Crystal  Symmetry  Case  measured  Method  Remark  V/N [Å^3/atom]
monoclinic Cd₂Na₆Zn  C2/m  -  -  PET-MAD-S 1.6 (machine-learned potential)  -  29
trigonal Ga₂Ge₂Te₅  P-3m1  under biaxial strain of -1.2% in the (0001) plane  -  rVV10  -  28
trigonal Nb₂W  P-3m1  -  -  LDA  -  16
In2Ge2O7  Fd-3m  -1.2% uniaxial strain along [111]  unstrained In2Ge2O7 (C2/m): volume 12.54 Å³/atom (diffraction)  MACE-MPA-0 (machine-learned potential)  -  11
monoclinic AgAl₂Cu  Cm  -  -  GGA-PBE  -  15
cubic Cd₄SeTe₃  P-43m  under biaxial strain of -0.5% in the (111) plane  -  SevenNet-l3i5 (machine-learned potential)  -  35
tetragonal Si₁₁Sn  P-4m2  -  -  r²SCAN  -  21
trigonal BrCl₃Cu₄  P3m1  under uniaxial strain of +1.2% in the [1-100] direction  -  GFN1-xTB (tight binding)  -  22
tetragonal Al₃IrRu₄Ti₂  P4mm  -  -  GGA-PBEsol  -  14
orthorhombic BaBr₃Cs  Pnma  -  -  MACE-MPA-0 (machine-learned potential)  -  44
orthorhombic O₈Si₃Sn  Cmmm  under biaxial strain of -1% in the (001) plane  -  rigid-ion Morse (force field)  -  9
tetragonal Al₄Ba  I4/mmm  pressurized to 6 GPa  -  optB88-vdW  -  22
tetragonal Bi₂Th  P4/nmm  -  volume 31.27 Å³/atom (diffraction)  PET-OMat-S (machine-learned potential)  -  33
orthorhombic Hf₃NbO₈  Amm2  under uniaxial strain of -3% in the [010] direction  -  GGA-PBEsol  -  11
hexagonal MoRu₆Ti  P-6m2  -  -  MACE-MPA-0 (machine-learned potential)  -  14
cubic HgTe  F-43m  pressurized to 4 GPa  HgTe (F-43m) at ambient pressure: volume 33.70 Å³/atom (diffraction)  PET-OMat-S (machine-learned potential)  -  34
CuAu-ordered Ga2AsP  P-4m2  -  -  PET-OMAD-S (machine-learned potential)  -  21
monoclinic Co₂MoO₈W  C2/m  -  -  PBE+U  -  14
monoclinic MgO₃Zn₂  Cm  under biaxial strain of +2% in the (001) plane  -  PET-OMat-S (machine-learned potential)  -  13
orthorhombic GeHgSe₂  Pmn2₁  under biaxial strain of -1.2% in the (001) plane  -  GGA-PBE  doubtful: it relaxed to a cell whose proportions differ from the given one's by over 8%  26
orthorhombic Ge₃PdPt₅  Amm2  pressurized to 12 GPa  -  GGA-PBE  -  15
orthorhombic GeNiPtSi  Pmn2₁  -  -  LDA  -  14
tetragonal GeSi₂Sn  P-4m2  under biaxial strain of -0.5% in the (110) plane  -  GFN1-xTB (tight binding)  -  25
orthorhombic Hf₂O₈TiZr  C222  under biaxial strain of +0.5% in the (001) plane  -  PET-MAD-S 1.6+D3(BJ) (machine-learned potential)  -  13